## Ca4Ga8GeSn3 (I4/mmm)
r2SCAN meta-GGA results
calculated band gap E_g: 0.00 eV

## Bi2Cs2Rb2Zn (R-3m)
DD-RSH-CAM results
calculated band gap E_g: 1.28 eV

## In3Rh2Sc3 (P-62m), (10-10) surface, film thickness 12.8 Å
DFT (PBEsol) results
calculated band gap E_g: 0.00 eV

## AgAuScY, (110) thin film, ~10 Å thick, outermost Ag replaced by Cu
HSE06 hybrid DFT results
calculated band gap E_g: 0.00 eV

## Ag2AlBa (P6_3/mmc)
r²SCAN+SOC results
calculated band gap E_g: 0.00 eV

## cesium nickel tribromide (CsNiBr3) (P6_3/mmc), (11-20) surface, film thickness 14.8 Å
HISS results
calculated band gap E_g: 3.92 eV

## Cu3PtZn (C2/c)
DFT (PBEsol) results
calculated band gap E_g: 0.00 eV

## Ru2Ti3W, (110) thin film, ~9 Å thick, outermost Ru replaced by Ir
HSE06 hybrid DFT results
calculated band gap E_g: 0.00 eV

## TaAu5, (10-10) film, about 13 Å thick ({11-20} on the underlying hexagonal axes), with Pd for the outermost Au
HSE06 hybrid DFT results
calculated band gap E_g: 0.00 eV

## Au4BaSr (Immm), (100) surface, film thickness 4.7 Å
BEEF-vdW results
calculated band gap E_g: 0.00 eV

## CdS2Zn (P-4m2), (100) surface, film thickness 13.8 Å
r2SCAN meta-GGA results
calculated band gap E_g: 2.15 eV

## AsP (P3m1), isolated sheet, 1-layer slab
rVV10 results
calculated band gap E_g: 1.85 eV
experiment: bulk AsP (alloy, Cmce): band gap 0.23 eV (FTIR absorption)

## CaHgI2 (R-3m)
WC results
remark: doubtful: it relaxed to a cell whose proportions differ from the given one's by over 8%
calculated band gap E_g: 2.54 eV

## BaCuPS4 (I-4), (100) surface, film thickness 13.5 Å
HSE06 hybrid DFT results
calculated band gap E_g: 3.39 eV

## Ir2Sb2TaY (Pmn2_1), (110) surface, film thickness 12.0 Å
HSE06 hybrid DFT results
calculated band gap E_g: 0.50 eV

## Ag3AuY2 (P4mm), (110) surface, film thickness 5.2 Å
HSE06 hybrid DFT results
calculated band gap E_g: 0.00 eV

## Cd3Hg2STe4 (R3m), (11-20) surface, 9.0 Å film
HSE06 hybrid DFT results
calculated band gap E_g: 1.81 eV

## SrCd6Ag4 (P-6m2)
HSE06 hybrid DFT results
calculated band gap E_g: 0.00 eV

## CuIr8 (I4/mmm), (110) surface, film thickness 22.9 Å
HSE06 hybrid DFT results
calculated band gap E_g: 0.00 eV

## ZnPbF6 (R-3)
sX-LDA results
calculated band gap E_g: 4.45 eV

## C3Hf4N (P4/mmm), (110) surface, film thickness 9.2 Å
r2SCAN meta-GGA results
calculated band gap E_g: 0.00 eV

## Ba2Cu3O5 (Immm), (010) surface, film thickness 7.9 Å
HISS results
calculated band gap E_g: 0.00 eV

## Ga2Mg5Rh4 (P-1), (001) surface, film thickness 22.4 Å
DFT-LDA results
calculated band gap E_g: 0.00 eV

## orthorhombic perovskite strontium stannate (Pnma), (001) surface, film thickness 11.4 Å
HSE12s results
calculated band gap E_g: 3.25 eV
experiment: bulk SrSnO3 (Pnma): band gap 4.0 eV (approximate value)